Simulation summary

formula, symmetry, case, expt., theory, remark, result
Al6P5As, P3m1, +1% isotropic strain within the (0001) plane, -, DFT-PBEsol, -, "energy relative to the unstrained cell 2.253 meV/atom; mean in-plane stress, positive in tension 1.775 GPa"
CdZn, P-6m2, -, -, DFT (LDA), -, formation energy 0.13 eV per atom
TaAs, P-6m2, -1.5% biaxial strain in the (0001) plane, -, PET-MAD-S 1.6 (machine-learned potential), -, lowest optical phonon at the zone centre (negative if imaginary) 240.6 cm⁻¹
SnGe3O8, Cmmm, uniaxial strain ε = -3% along [001], -, PET-MAD-S 1.6 (machine-learned potential), -, volume 9.9 Å³ per atom
CdZn2S3, P3m1, +3% uniaxial strain along [11-20], -, DFT-PBE, -, lattice constant a 3.943 Å; lattice constant c 19.45 Å; density 4.217 g/cm³; mean distance to the nearest neighbour 2.386 Å; shortest distance from Cd to its first shell of neighbours 2.516 Å; longest distance from Cd to its first shell of neighbours 2.556 Å
ZnSiN2, P3m1, uniaxial strain ε = -0.5% along [0001], -, DFT-PBEsol, -, mean transverse strain 0.104 %
Sc2InGaSe6, R3, +3% isotropic strain within the (0001) plane, -, DFT-PBEsol, -, "energy relative to the unstrained cell 13.62 meV/atom; mean in-plane stress, positive in tension 3.075 GPa"
Zr2TiSiO8, I-4m2, -2% isotropic strain within the (001) plane, -, B3LYP, -, calculated band gap 5.44 eV
RbAu, Pm-3m, -, "volume = 34.41 Å³/atom (293 K, diffraction)", DFT-PBE, -, volume 36.9 Å³ per atom
MgCdSeTe, P3m1, -, -, DFT-PBEsol, without LO-TO splitting, highest zone-center phonon 286 cm⁻¹
CdAl4, R-3m, -, -, DFT-PBE, -, density of states within about 0.2 eV of the Fermi level 0.422 states/eV per atom
LuHf2Zr, Pmm2, -, -, DFT-PBEsol, -, formation energy 0.03 eV per atom
Cd4HgTe5, P3m1, -, -, PET-MAD-S 1.6 (machine-learned potential), -, shear modulus (Hill average) 13.43 GPa; Young's modulus (Hill average) 36.08 GPa; elastic constant C11 57.60 GPa; elastic constant C12 31.27 GPa; elastic constant C13 25.08 GPa; elastic constant C33 66.47 GPa
cubic SnHfO3, -, external pressure of 6 GPa, -, DFT-PBEsol, -, lattice constant a 4.052 Å; density 8.614 g/cm³; mean distance to the nearest neighbour 2.194 Å; shortest distance from Hf to its first shell of neighbours 2.026 Å; longest distance from Hf to its first shell of neighbours 2.026 Å; change in volume -3.036 %
Mg2SnGeO6, R3, -, -, rigid-ion Morse (force field), without LO-TO splitting, highest zone-center phonon 805 cm⁻¹
ZrSi3O8, C2, -, -, DFT-PBE, -, volume 16.8 Å³ per atom
Ag2TaNbO6, R3, -, -, DFT-PBE, -, formation energy -1.94 eV per atom
Hf3ZrO8, Cmmm, -, -, SevenNet-l3i5 (machine-learned potential), -, lowest optical phonon at the zone centre (negative if imaginary) -205.6 cm⁻¹
Sn2SiGeO8, I-4, -, -, DFT-PBEsol, -, volume 10.1 Å³ per atom
Li2AgAlN2, Pmn2_1, -, -, WC, -, hole mass (harmonic mean over directions) 1.738 m_e
InB3N4, Imm2, at 3 GPa, -, DFT (LDA), doubtful, hole mass (harmonic mean over directions) 0.751 m_e
CeAlSn, I4_1md, -0.8% isotropic strain within the (001) plane, -, DFT-PBEsol, -, "spin polarisation near the Fermi level 82.45 %; largest spin moment on one atom 0.772 μB; energy relative to the unstrained cell 1.019 meV/atom; mean in-plane stress, positive in tension -0.880 GPa"
Cs2PbO3, Cmc21, at 2 GPa, -, DFT-PBEsol, doubtful, hole mass (harmonic mean over directions) 2.702 m_e
CuAu-ordered GaAlN2, P-4m2, -, -, PET-MAD-S 1.6 (machine-learned potential), -, volume 10.9 Å³ per atom